DFT results

* Al1 As3 In4 N2(112̄0) surface (#160), 3.9 Å film: hybrid DFT (HSE06) valence band maximum below the vacuum level 5.72 eV
* Ba2Ag, (100) film, about 12 Å thick: AM05 density of states within about 0.2 eV of the Fermi energy 0.822 states/eV per atom
* Au2 In1 (#36): DFT (r2SCAN) density of states within about 0.2 eV of the Fermi energy 0.280 states/eV per atom
* Au3 O2 Rb5(1 0 0) surface (#55), 14.6 Å film: AM05 CBM depth below vacuum 1.70 eV
* Ca3 Sn1(101̄1) surface (#176), 12.4 Å film: r2SCAN+D3(BJ) work function φ 3.19 eV
* Hf3 Si1 (#82): r2SCAN+D3(BJ)-ATM density of states within about 0.4 eV of the Fermi energy 0.801 states/eV per atom
* As2 S1 Te2 (#166): HSE12s theoretical energy gap 0.98 eV
* potassium tantalum oxide(112̄0) surface (#148), 10.9 Å film: HISS theoretical energy gap 6.80 eV; vs experimental value: bulk KTaO3 (perovskite, Pm-3m): band gap = 3.5 eV
* Ba1 O8 S2 V1 (#148), Cr atom occupying a vanadium lattice site, 1 in 4: hybrid DFT (HSE06) energy of substitution 1.52 eV
* ordered Cd₀.₇₅Zn₀.₂₅S₀.₇₅Se₀.₂₅ (#38), neutral S-on-Se antisite defect, 32-atom cell, from the pure elements: DFT (r2SCAN) defect formation enthalpy ΔH_f -0.30 eV
* Ag1 Au1 Hf1 (#129), Ga atom occupying an Au lattice site, 1 in 8: DFT (r2SCAN) length of lattice vector a 3.438 angstrom, unit cell dimension c 9.454 angstrom, doped-site bond distance d_avg, averaged over the 14 nearest neighbours 3.071 angstrom, volumetric strain based on volume per atom -0.342 %
* Ba2 Bi2 Cd1 (#36): DFT (r2SCAN) electron band mass 0.07 m0
* In1 La3 Mg2(1 0 1) surface (#123), 14.8 Å film: optB86b-vdW work function φ 3.08 eV
* As4 Au1 Ba2 Cu3 (#21), P atom occupying an As lattice site (site 1 of 3), 1 in 12: MACE-MPA-0 (machine-learned potential) energy of substitution 0.12 eV
* Ba1 Si2 Zn2(1 0 0) surface (#139), 8.9 Å film: DFT (LDA) (remark: doubtful: it includes the strain energy of another functional's geometry) surface formation energy 0.98 J/m^2
* Ca3 In1 N1 Sb2 (#71), Si atom occupying a Sb lattice site, 1 in 10: DFT (r2SCAN) energy of substitution 2.14 eV
* N3 Nb2 Ti1(112̄0) surface (#187), 7.3 Å film: hybrid DFT (HSE06) density of states within about 0.2 eV of the Fermi energy 0.305 states/eV per atom
* Cu1 O2 Sr1, film, in (100) orientation,, about 9 Å thick: DFT (r2SCAN) theoretical energy gap 0.00 eV
* Cu1 Pt3, film, in (110) orientation,, about 10 Å thick ({100} on the underlying cubic axes): DFT (r2SCAN) work function φ 5.52 eV
* Al1 Ca1 Ga1 Ir1(0 0 1) surface (#12), 21.3 Å film: OFR2 (remark: doubtful: it includes the strain energy of another functional's geometry) surface formation energy 1.16 J/m^2
* silicon monoselenide (#36): MVS hole effective mass (harmonic mean over directions) 1.079 m0
* Ir1 Pt2 Sc4 Zn1 (#166), neutral vacant Sc site (8-fold site), 32-atom cell: r2SCAN+SOC density of states within about 0.4 eV of the Fermi energy 0.428 states/eV per atom
* As2 Cu1 K2 Rb3 (#166): PET-OMat-S (machine-learned potential) formation enthalpy -0.31 eV/atom
* silver difluoride (#140): DFT-PBEsol formation enthalpy -1.09 eV/atom; vs experimental value: AgF2 (Pbca): formation enthalpy = -360.1 kJ/mol (at 298 K, from a thermochemical table)
* Ba1 S1 Se1 (#63), 2D sheet, 3 layers: r2SCAN+D3(BJ) theoretical energy gap 1.40 eV
* Cr1 O8 Sb1 Sc2 (#65), Hf atom occupying a Sc lattice site, 1 in 8: DD-RSH-CAM theoretical HOMO-LUMO gap 0.024 eV, net spin magnetic moment per cell 5 μ_B, maximum spin magnetic moment on a single atom 1.915 μ_B
* Ta2TiSi2C5 (P3m1), N substituting for C (next to 4 Si), 1 in 15: rev-vdW-DF2 (remark: doubtful: it includes the strain energy of another functional's geometry) energy of substitution -1.27 eV
* Ba1 In3 Pt1(1 0 0) surface (#129), 7.2 Å film: vdW-DF3-opt1 (remark: doubtful: it includes the strain energy of another functional's geometry) surface formation energy 0.82 J/m^2
* HfCoAl5 (P4/mmm), neutral Al-on-Hf antisite, 28-atom cell, from the pure elements: DFT (r2SCAN) defect formation enthalpy ΔH_f 2.47 eV
* Ag1 Fe1 Sc2(1 1 0) surface (#123), 6.6 Å film: DFT (r2SCAN) (remark: doubtful) density of states within about 0.2 eV of the Fermi energy 0.968 states/eV per atom
* B2 C1 Rh2 Y1(1 0 0) surface (#139), 3.7 Å film: HSEsol density of states within about 0.2 eV of the Fermi energy 0.247 states/eV per atom
* Al1 B1 N2 (#115), neutral vacant Al site, 32-atom cell: DFT-PBEsol (remark: doubtful) net spin magnetic moment per cell 0.188 μ_B, maximum spin magnetic moment on a single atom 0.042 μ_B